First-principles data

## CeCuAl3 in Fmm2
DFT-PBEsol results
density of states within about 0.4 eV of the Fermi level: 2.045 states/eV per atom
spin polarisation near the Fermi level: 47.53 %
largest spin moment on one atom: 0.557 μB
expt.: CeCuAl3 (I4mm): ordered moment 0.28 μB (for Ce, the largest in an amplitude-modulated structure, below 2.7 K, by neutron diffraction, on a single crystal)

## monoclinic Ga6AsP2Sb3 in C2/m, no. 12, on the lattice of In6AsP2Sb3
PBEsol+D3(BJ) results
density of states within about 0.4 eV of the Fermi level: 0.447 states/eV per atom